Computed values

We ran r²SCAN+U on Ca2MnTc3O9 (Pnma) and found that its calculated band gap is 1.24 eV.
We ran r²SCAN+rVV10 on half-Heusler TiPdSb and found that its calculated band gap is 0.00 eV.
We ran r²SCAN+rVV10 on Cs4TlCl6 (P4/mnc) and found that its calculated band gap is 0.33 eV.
When LaZrF7 (P21) is calculated with PBE0, the calculated band gap is 9.41 eV.
We ran r²SCAN+U on HfO2 (P2_1/m) and found that its calculated band gap is 5.46 eV. Experimentally, HfO2 (amorphous) has a band gap of 5.7 eV (electron energy loss spectroscopy).
When CrSi2 (I4/mmm) is calculated with HSE06, the calculated band gap is 0.00 eV. Measurements on CrSi2 (hexagonal C40, P6222) find a band gap of 0.4 eV (quoted from earlier experiments).
We ran r2SCAN on SrO2 (I4/mmm) and found that its calculated band gap is 3.48 eV.
We ran HSE06 on Mg3TeO6 (R3) and found that its calculated band gap is 5.09 eV.
We ran r2SCAN on CsLiMgH4 (P2_1/m) and found that its calculated band gap is 4.08 eV.
When RbAcTe2 (Fm-3m) is calculated with r²SCAN+rVV10, the calculated band gap is 1.28 eV.
When Ir2Si3Te3 (R-3) is calculated with HSE06, the calculated band gap is 1.47 eV.
We ran HSE06 on Ge2MoO6 (Pbcn) and found that its calculated band gap is 1.64 eV.